Simulation summary

* C15 LaFe2 (Fd-3m), neutral La-on-Fe antisite, 24-atom cell: r2SCAN meta-GGA D(E) averaged from about 0.4 eV below to about 0.4 eV above E_F 0.917 states/eV per atom, spin polarization near the Fermi level -37.26 %, total magnetization of the cell 30.58 Bohr magnetons, largest single-site spin moment (m_max) 2.660 Bohr magnetons
* Mn2 W1 (P6_3/mmc), Mo-for-Mn substitution (site 1 of 2), 1 out of 24: DFT-LDA D(E) averaged from about 0.4 eV below to about 0.4 eV above E_F 1.300 states/eV per atom
* manganese gallate (C2/m), (110) surface, slab thickness = 5.7 Å: DFT-LDA (remark: not the ground state) largest single-site spin moment (m_max) 4.735 Bohr magnetons
* Ti2RhN (R-3m), (11-20) surface, 7.3 Å film: DFT (PBEsol) γ_surf 2.48 J m⁻²
* Ga2 Mo1 Nb2 (P4/mbm), (100) surface, slab thickness = 10.1 Å: HSE06 hybrid DFT (remark: doubtful: it includes the strain energy of another functional's geometry) γ_surf 2.66 J m⁻²
* Mo6 Se8 Y1 (R-3), neutral Mo-on-Se antisite (next to 4 Mo), simulation box of 30 atoms: HSE06 hybrid DFT D(E) averaged from about 0.4 eV below to about 0.4 eV above E_F 0.023 states/eV per atom
* β-indium monoselenide: RS-DDH calculated widest gap in the density of states around E_F 1.319 eV, calculated electronic gap between occupied and empty levels 1.319 eV [lab value: band gap = 1.34 eV (12 K, photoluminescence)]
* ordered Ta0.25Nb0.75B (Pm-3m): PET-OMat-S (machine-learned potential) volume per atom 12.3 A^3/atom
* Au3 Cu1 In2 Ir2 Sc8 (Pm): SevenNet-l3i5 (machine-learned potential) bulk modulus K 90 GPa
* calcium pyrovanadate (C2/m): HSE06 hybrid DFT unit-cell edge length a 7.232 angstrom, cell parameter along the b axis 9.303 angstrom, cell parameter along the c axis 4.952 angstrom, mass per unit volume 3.003 g/cc, mean distance to the closest neighbouring atom 1.806 angstrom, lattice parameter β (conventional cell) 102.5 degrees
* Cl5 Cs2 Tl3 (C2/m): DFT (PBEsol) bulk modulus K 16 GPa
* Mg1 Sc1 Zr1 (I4mm): HSE06 hybrid DFT D(E) averaged from about 0.2 eV below to about 0.2 eV above E_F 0.449 states/eV per atom, mean Fermi speed 4.238 10⁵ m/s
* NiAg8 (I4/mmm), (110) surface, 18.0 Å film: DFT (PBEsol) workfunction 4.47 eV
* HfNb2Mo3N6 (P312), W substituting for Nb (site 2 of 2), 1 in 6: WC (remark: doubtful: it includes the strain energy of another functional's geometry) substitution energy E_sub 1.60 eV
* Sn5 Sr3 (Cmcm): r2SCAN meta-GGA D(E) averaged from about 0.4 eV below to about 0.4 eV above E_F 0.381 states/eV per atom, arithmetic mean of the Voigt and Reuss shear moduli 21.31 GPa, aggregate Young's modulus Y (VRH) 53.30 GPa, Poisson's ratio (Voigt–Reuss–Hill average) 0.251, polycrystalline longitudinal elastic wave velocity v_l 3.383 km/s, polycrystalline transverse sound velocity 1.951 km/s
* ordered Cd0.4Hg0.4Zn0.2Te (I-4m2): Stillinger-Weber (force field) (remark: without LO-TO splitting) top zone-centre optical mode 257 cm⁻¹